First-principles data

A neutral Si-on-Pt antisite defect (Si_Pt) (5-fold site) in Sc₂Pt₃CuSi₄ [P4̄m2, tetragonal] (40-atom cell, from the pure elements) was studied in PBEsol, where its formation enthalpy equals 2.00 eV.
The (100) surface of Ga2Al3P5 [C2] (4.3 Å film) was studied in r2SCAN, where its electron affinity equals 4.57 eV.
Within WC, Ag4Au5Cu [P2/m] is found to have a calculated E_gap of 0.00 eV.
Within r2SCAN+rVV10, NiCu₂Al [I4̄m2, tetragonal] is found to have a density of states N(E) averaged over approximately EF ± 0.4 eV of 0.386 states/eV per atom.
A neutral Cu vacancy in Sr2CaCu2 [P4/mbm] (30-atom cell, from the pure elements) was studied in PBEsol, where its formation enthalpy equals 0.28 eV.
A substitutional P impurity at the S site (P_S) (next to 1 Cu, 1 Hf and 2 Sc) in ScCuHfS₄ [Imma, orthorhombic] (1 in 16) was studied in MS-PBEl (remark: doubtful: it includes the strain energy of another functional's geometry), where its substitution energy equals 2.37 eV.
The (100) face of Au₅Ag₄ [I4/mmm, tetragonal] (4.3 Å film) was studied in r2SCAN (remark: doubtful), where its work function equals 4.87 eV.
The (110) face of Nb₅CrMn₄ [P4/mmm, tetragonal] (8.6 Å film) was studied in r2SCAN+rVV10, where its work function equals 4.60 eV.
LiSnBr₃ [P2₁/m, monoclinic] was studied in PBEsol, where its formation enthalpy equals -1.19 eV per atom.
Within r2SCAN, a (10-11) film of CoNi2Al2 (about 9 Å thick (on the ordered crystal's own axes), with In for the outermost Al) is found to have a density of states N(E) averaged over approximately EF ± 0.2 eV of 0.705 states/eV per atom.
The (010) face of ordered Cd₀.₈Zn₀.₂Te [Cm, monoclinic] (4.5 Å film) was studied in HSE06, where its calculated Eg (direct) equals 2.807 eV. When bulk Cd0.8Zn0.2Te (alloy, F-43m) is measured, the band gap is 1.57 eV (300 K, optical transmission cut-on).
Fe₂Ga [P2₁/m, monoclinic] was studied in HSE06, where its total magnetic moment per atom equals 1.84 μB/atom.
The (001) face of Rb₂HgGeSe₄ [I4̄2m, tetragonal] (10.4 Å film) was studied in LDA, where its work function equals 5.30 eV.
A substitutional Y impurity at the Ag site (Y_Ag) in CuAl2-type AgIn₂ (25% Y) was studied in SCAN+rVV10, where its density of states N(E) averaged over approximately EF ± 0.4 eV equals 0.394 states/eV per atom.
The (112̄0) face of Ni₂Cu₄Al [R3m, rhombohedral] (6.4 Å film) was studied in LDA (remark: doubtful), where its density of states N(E) averaged over approximately EF ± 0.2 eV equals 0.797 states/eV per atom and its highest spin moment of any atom equals 0.414 μ_B.
Pt6In8Si [R-3] was studied in PBEsol, where its formation enthalpy equals -0.48 eV per atom.
CuGe₂As₃ [Cc, monoclinic] was studied in PBEsol, where its average volume per atom equals 21.8 A^3/atom.
Within HSE06, a (110) film of Zr2MnRh (about 11 Å thick) is found to have a total magnetic moment per atom of 0.45 μB/atom.
Within LDA (VWN), Au₂AgZn [P4/mmm, tetragonal] is found to have a density of states N(E) averaged over approximately EF ± 0.2 eV of 0.274 states/eV per atom and a ⟨vF⟩ of 10.50 10⁵ m/s.
Within r2SCAN, a neutral Sb vacancy defect (Vac_Sb) in Ti₅GaSb₂ [I4/mcm, tetragonal] (32-atom cell) is found to have a density of states N(E) averaged over approximately EF ± 0.4 eV of 0.882 states/eV per atom.
Within rVV10, a 2D sheet of Ga₂S₃ [Cmc2₁, orthorhombic] (2 layers) is found to have a me* of 0.24 m_0.
Within r2SCAN, a substitutional vanadium impurity at the Ti site in ScTiSi [P4/nmm, tetragonal] (1 in 8) is found to have a substitution energy of 0.15 eV.
Within r2SCAN, CoNiAs [F4̄3m, cubic] is found to have a density of states N(E) averaged over approximately EF ± 0.4 eV of 0.699 states/eV per atom.
Within PBEsol, the (100) face of ZrIr₂In [I4/mmm, tetragonal] (8.6 Å film) is found to have a surface energy γ of 2.10 J/m2.
TiSiC2 [P3m1] was studied in WC, where its calculated E_gap equals 1.02 eV.
Sr₂TeSeV₄O₁₆ [C2/m, monoclinic] was studied in PBEsol, where its median optical transition energy equals 5.517 eV.
Within r2SCAN, Sc₂Ni₂Si [C2/c, monoclinic] is found to have a lattice parameter a of 8.635 Å, a lattice constant b of 5.060 Å, a c of 7.172 Å, a theoretical density of 5.137 g/cc, an average distance from each atom to its closest neighbor of 2.472 Å and a conventional unit-cell parameter β of 103.8 °.
A substitutional Se impurity at the Te site (Se_Te) (4-fold site) in Zr₄BTe₄ [C2/m, monoclinic] (1 in 12) was studied in r2SCAN, where its density of states N(E) averaged over approximately EF ± 0.4 eV equals 0.335 states/eV per atom.
ilmenite-type ZnTiO₃ was studied in PBEsol+DMFT, where its largest lasting magnetic moment of any d shell in the paramagnetic regime equals 0.046 μ_B and its largest unscreened (instantaneous) d-shell local moment equals 1.172 μ_B.
Within PBEsol, a neutral La vacancy defect (Vac_La) in CaLa₂Zn [P4/mmm, tetragonal] (32-atom cell) is found to have a density of states N(E) averaged over approximately EF ± 0.4 eV of 1.237 states/eV per atom.
Within WC, the (100) face of LaAuGaAl₂ [Imm2, orthorhombic] (6.5 Å film) (remark: doubtful: it includes the strain energy of another functional's geometry) is found to have a surface energy γ of 1.36 J/m2.
The (010) face of Ba₅Bi₂O₂ [C2/m, monoclinic] (5.5 Å film) was studied in r2SCAN+D3(BJ)-ATM, where its surface energy γ equals 0.49 J/m2.